Simulation summary

In experiments on CsAsSe2 (Pbca), the volume is 34.04 Å³/atom (diffraction). According to r2SCAN+rVV10, CsAsSe2 [Pbca] has a mean atomic volume of 33.9 Å³ per atom.
According to r2SCAN, ZrRuPtIn [F-43m] has an average Bader volume of Zr of 12.7 Å^3, an average Bader volume of Ru of 19.4 Å^3, an average Bader volume of Pt of 22.1 Å^3 and an average Bader volume of In of 15.6 Å^3.
According to r2SCAN, LiBaBS3 [P21/c] has a bulk modulus of 38 GPa.
According to r2SCAN, Rh2GaP [P21/c] has a closest Rh–P contact distance of 2.30 Å and a closest Rh–Ga contact distance of 2.53 Å.
At the r2SCAN level, ScNi5 [F-43m] shows a volume-normalised absorption cross-section of a small spherical particle in water over 400–700 nm of 16 μm²/μm³ and a volume-normalised absorption cross-section of a small spherical particle in water over 700–1350 nm of 3.6 μm²/μm³.
According to r2SCAN, BaIr5Si3 [Cmcm] has a reflectance at a wavelength of 450 nm of 47 %, a reflectance at a wavelength of 550 nm of 51 %, a reflectance at a wavelength of 633 nm of 50 % and a reflectance at a wavelength of 650 nm of 51 %.
At the r2SCAN+rVV10 level, C10H10N2O [P-1] shows a hole effective mass along a direction 7° from [111] of 2.3 m_e and a hole effective mass at 16° from the a axis of 36 m_e.
At the r2SCAN level, Cu4Au5Ge [P4/mmm] shows a bare Drude plasma energy of 7.15 eV, a smallest principal Drude plasma energy ħω_p of 6.99 eV, a −Re(ε)/Im(ε) at a wavelength of 633 nm of 1.1, a fraction of incident sunlight absorbed by an opaque specimen of 23 %, a T_lum (film thickness 10 nm) of 32 % and a hyperbolic bandwidth of 0.00 eV.
According to r2SCAN, Pr3TaO7 [Cmcm] has a closest Ta–O contact distance of 1.99 Å and a closest Pr–O contact distance of 2.33 Å.
At the r2SCAN level, LaHSe [P63/mmc] shows an E(VB) − E(VB−1) of 0.00 eV.
According to r2SCAN+rVV10, Rb2KHg2Cl7 [I4/mmm] has a formation energy relative to the convex hull of 47 meV/atom, a cohesive energy of 2.67 eV/atom, a mass per unit volume of 3.95 g/cm³ and an energy of formation including the spin-orbit interaction of -1.558 eV/atom.
According to r2SCAN, Ca3In2Sn4 [C2/m] has a heat of formation of -0.49 eV/atom.
At the r2SCAN level, NiPt2Au [R-3m] shows an average Bader volume of Ni of 10.3 Å^3, an average Bader volume of Pt of 16.6 Å^3 and an average Bader volume of Au of 16.4 Å^3.
According to r2SCAN, Ru2WGa [P4/mmm] has a heat of formation of -0.21 eV/atom.
According to r2SCAN, TaPd9Sb2 [P4/mmm] has a reflectance at a wavelength of 450 nm of 54 %, a reflectance at a wavelength of 550 nm of 60 %, a reflectance at a wavelength of 633 nm of 62 % and a reflectance at a wavelength of 650 nm of 62 %.
At the r2SCAN+U level, Mn2FeWO6 [P1] shows an elastic stiffness C11 of 263 GPa, an elastic stiffness C12 of 141 GPa, an elastic stiffness C13 of 109 GPa, an elastic stiffness C22 of 229 GPa, an elastic stiffness C23 of 96.5 GPa and an elastic stiffness C33 of 193 GPa.